Computed values

When WS2 (P-6m2) (at 4.5 GPa) is calculated with r²SCAN+rVV10, the mh* (harmonic average over directions) is 0.773 m0. In experiments on WS2 (single layer, P63/mmc), the hole mass is 0.4 m_e (monolayer, film, 110 K, ARPES).
We ran N12 on ZrTiPt2Si2 (P-4m2, no. 115) and found that its mh* (harmonic average over directions) is 0.636 m0, its GH is 70.20 GPa, its E_Hill is 185.7 GPa, its C11 is 281.7 GPa and its C12 is 101.3 GPa.
We ran EV93 on C7H8N4Te (P21) and found that its mh* (harmonic average over directions) is 5.169 m0.
We ran r2SCAN on La3CuTiSe7 (P63, no. 173) (remark: doubtful) and found that its mh* (harmonic average over directions) is 1.648 m0.
When Xe (P63/mmc, no. 194) (P = 3 GPa) is calculated with EV93, the mh* (harmonic average over directions) is 1.158 m0.
We ran PBEsol on K2PbZn2S4 (C2/m, no. 12) and found that its mh* (harmonic average over directions) is 1.042 m0.
We ran HSE06+D3 on CH4N2Te (Pnma, no. 62) (remark: doubtful) and found that its mh* (harmonic average over directions) is 2.136 m0.
We ran r2SCAN on Zn5HgSSe5 (R3) and found that its mh* (harmonic average over directions) is 0.306 m0.
When MgMoN2 (P63/mmc) is calculated with TASK, the mh* (harmonic average over directions) is 0.391 m0.
When YInPt2O7 (Imma) is calculated with r2SCAN, the mh* (harmonic average over directions) is 1.543 m0, the GH is 103.3 GPa, the E_Hill is 267.2 GPa, the polycrystalline Poisson's ratio ν (Hill average) is 0.294 and the longitudinal wave velocity of the polycrystalline aggregate is 6.228 km/s.
We ran PBEsol on Zn5S3Se2 (R3m, no. 160) (-2.25% axial strain along [0001] at fixed cross-section) and found that its mh* (harmonic average over directions) is 0.360 m0, its strain energy is 4.838 meV per atom and its stress along the uniaxial loading direction (positive for tension) is -3.164 GPa.
When Ga2AlB3N6 (P-62m, no. 189) is calculated with rev-vdW-DF2 (remark: doubtful), the mh* (harmonic average over directions) is 0.694 m0.
When C7H8N4O (P21, no. 4) is calculated with rev-vdW-DF2, the mh* (harmonic average over directions) is 2.738 m0.
When FrRbMnF5 (Pmmm, no. 47) is calculated with AK13, the mh* (harmonic average over directions) is 2.996 m0 and the maximum local spin moment is 3.792 μB.
We ran PBEsol on CsAgC2 (P42/mmc, no. 131) and found that its mh* (harmonic average over directions) is 1.199 m0 and its median energy of optical excitations is 6.228 eV.
We ran TPSS on Li14P2N6O3 (P-3, no. 147) and found that its mh* (harmonic average over directions) is 2.346 m0.
When Cd4ZnS4Te (Imm2, no. 44) is calculated with WC (remark: doubtful), the mh* (harmonic average over directions) is 0.518 m0.
When Mg2HgZnS4 (Cm, no. 8) is calculated with GLLB-SC, the mh* (harmonic average over directions) is 0.495 m0.
When LaY3Ge2Mo2O16 (C2, no. 5) ((010)-plane biaxial strain: -1.5%) is calculated with r2SCAN (remark: doubtful), the mh* (harmonic average over directions) is 4.260 m0.
We ran PBEsol on Ga2Al3N5 (Imm2) (+4.5% shear strain between [001] and [100]) and found that its mh* (harmonic average over directions) is 0.595 m0, its strain energy is 11.40 meV per atom and its shearing stress is 7.492 GPa.
When BiCrCl6 (C2) (on the lattice of BiCrBr6) is calculated with LDA (remark: doubtful), the mh* (harmonic average over directions) is 6.668 m0.
We ran AK13 on NaInHfF6 (P312, no. 149) ((10-10)-plane biaxial strain: +2%) and found that its mh* (harmonic average over directions) is 2.319 m0.
When C12H4F4Cl2O2 (P-1, no. 2) is calculated with GAM, the mh* (harmonic average over directions) is 2.657 m0.
We ran GLLB-SC on As2O3 (R3m, no. 160) (-3% axial strain along [1-100] at fixed cross-section) and found that its mh* (harmonic average over directions) is 1.328 m0.
We ran PBEsol on SbGa3Se4Te2 (Cm, no. 8) (remark: doubtful) and found that its mh* (harmonic average over directions) is 0.555 m0.
We ran r²SCAN+D3(BJ) on LuScH2Br4 (P-62m) and found that its mh* (harmonic average over directions) is 1.368 m0 and its energy relative to the P-6m2 ordering is -1.801 meV per atom.
When MoSe2 (P-6m2, no. 187) (P = 1 GPa) is calculated with r²SCAN+rVV10, the mh* (harmonic average over directions) is 0.983 m0. Experimentally, MoSe2 (P63/mmc) has a hole mass of 0.6 m_e (monolayer, 80 K, micro-ARPES).
We ran revTPSS on RbNiO6I (P312, no. 149) (P = 1.5 GPa) (remark: doubtful) and found that its mh* (harmonic average over directions) is 4.058 m0.
When Mg2Pb3Se3S2 (Imm2) (+0.75% uniaxial strain along [100]) is calculated with r2SCAN, the mh* (harmonic average over directions) is 0.302 m0, the strain energy is 0.330 meV per atom and the stress along the uniaxial loading direction (positive for tension) is 0.585 GPa.
When ZnP2 (Pna21, no. 33) (P = 5 GPa) is calculated with HSE06 (remark: doubtful), the mh* (harmonic average over directions) is 0.393 m0. As measured, ZnP2 (P21/c) at ambient pressure has a hole mass of 4.27 m_e (along a, exciton reflectivity and transmission spectra).
When Ca6HfS8 (Fm-3m) is calculated with r2SCAN, the mh* (harmonic average over directions) is 0.675 m0.
We ran mBEEF on Sc5Ga3N8 (Cmmm) and found that its mh* (harmonic average over directions) is 0.365 m0.